- Ba2ZrTiO6 in No. 38, substitutional Sr on the Ba site, substitution level 1/8: AM05 calculated maximum bandgap in the neighbourhood of the Fermi energy 2.786 eV, calculated ε(lowest unoccupied) − ε(highest occupied) 2.786 eV [expt.: undoped Ba2ZrTiO6 (alloy, Pm-3m): band gap 3.3 eV (diffuse reflectance)]
- Ge3Si3N8 in No. 174, substitutional Sb on the Ge site, substitution level 1/6: HSE calculated maximum bandgap in the neighbourhood of the Fermi energy 2.959 eV, calculated ε(lowest unoccupied) − ε(highest occupied) 0.000 eV
- Be3ZnO4 in I-42m, under +0.5% of biaxial strain in the (001) plane: PBE0@PBE calculated maximum bandgap in the neighbourhood of the Fermi energy 7.071 eV, calculated ε(lowest unoccupied) − ε(highest occupied) 7.071 eV
- thenardite (disodium sulfate): GGA-PBEsol calculated maximum bandgap in the neighbourhood of the Fermi energy 5.095 eV, calculated ε(lowest unoccupied) − ε(highest occupied) 5.095 eV
- silicon(IV) selenide in No. 72: HSE calculated maximum bandgap in the neighbourhood of the Fermi energy 2.390 eV, calculated ε(lowest unoccupied) − ε(highest occupied) 2.390 eV [expt.: SiSe2 (phase not stated): band gap 2.4 eV]
- W2SSe3 in No. 187, neutral Se-on-S antisite, periodic cell with 36 atoms: PBE+D3(BJ) calculated maximum bandgap in the neighbourhood of the Fermi energy 0.762 eV, calculated ε(lowest unoccupied) − ε(highest occupied) 0.762 eV
- In3P2As in No. 8: GGA-PBE calculated maximum bandgap in the neighbourhood of the Fermi energy 0.367 eV, calculated ε(lowest unoccupied) − ε(highest occupied) 0.367 eV
- Si3Ge in P-4m2, As substituting for Si (next to 4 Si), 1 in 24: GGA-PBE calculated maximum bandgap in the neighbourhood of the Fermi energy 0.496 eV, calculated ε(lowest unoccupied) − ε(highest occupied) 0.000 eV
- rock salt cadmium monosulfide, substitutional Mn on the Cd site, substitution level 1/16: r²SCAN calculated maximum bandgap in the neighbourhood of the Fermi energy 0.348 eV, calculated ε(lowest unoccupied) − ε(highest occupied) 0.348 eV [expt.: undoped CdS (wurtzite, P63mc): band gap 2.45 eV (direct)]
- TiSiC2 in No. 186: HSE calculated maximum bandgap in the neighbourhood of the Fermi energy 1.675 eV, calculated ε(lowest unoccupied) − ε(highest occupied) 1.675 eV
- diaspore (HAlO2) in No. 62, substitutional Mg on the Al site, 12.5% Mg doping: GGA-PBEsol (remark: doubtful: the moment doesn't fit the electron count, so bands are partly filled on this k-mesh) calculated maximum bandgap in the neighbourhood of the Fermi energy 5.802 eV, calculated ε(lowest unoccupied) − ε(highest occupied) 0.000 eV
- CuAu-ordered AlGaAs2, neutral Al-on-Ga antisite, periodic cell with 64 atoms: GGA-PBE calculated maximum bandgap in the neighbourhood of the Fermi energy 0.931 eV, calculated ε(lowest unoccupied) − ε(highest occupied) 0.931 eV
- 24R-carborundum: r²SCAN calculated maximum bandgap in the neighbourhood of the Fermi energy 2.097 eV, calculated ε(lowest unoccupied) − ε(highest occupied) 2.097 eV [expt.: band gap 2.73 eV (24R, 8 K, exciton energy gap)]
- SiGe in No. 6, substitutional P on the Si site (site 4 of 4), substitution level 1/16: TPSS calculated maximum bandgap in the neighbourhood of the Fermi energy 0.289 eV, calculated ε(lowest unoccupied) − ε(highest occupied) 0.000 eV [expt.: Si0.5Ge0.5 (alloy, amorphous): optical gap 1.45 eV (film, hydrogenated a-Si,Ge:H, about 50 at.% Ge, glow discharge, Tauc plot)]
- HfZrGeTiO8 in No. 82, neutral Zr-on-Ge antisite, periodic cell with 60 atoms: HSE calculated maximum bandgap in the neighbourhood of the Fermi energy 4.944 eV, calculated ε(lowest unoccupied) − ε(highest occupied) 4.944 eV
- TaVO5 in No. 25: TPSS calculated maximum bandgap in the neighbourhood of the Fermi energy 0.967 eV, calculated ε(lowest unoccupied) − ε(highest occupied) 0.967 eV